{"formula": "CuAu-ordered AlInAs2", "sg": "P-4m2", "xc": "LAK", "volume [Å³/atom]": 26.5}
{"formula": "Ga4AlP3Sb2", "sg": "No. 8", "xc": "LDA", "volume [Å³/atom]": 22.9}
{"formula": "wurtzite cadmium monoxide", "xc": "MACE-MPA-0 (machine-learned potential)", "volume [Å³/atom]": 17.0, "experiment": "CdO (Fm-3m): volume = 12.94 Å³/atom (diffraction)"}
{"formula": "Pa2SO3", "sg": "No. 224", "xc": "GGA-PBEsol", "volume [Å³/atom]": 15.4}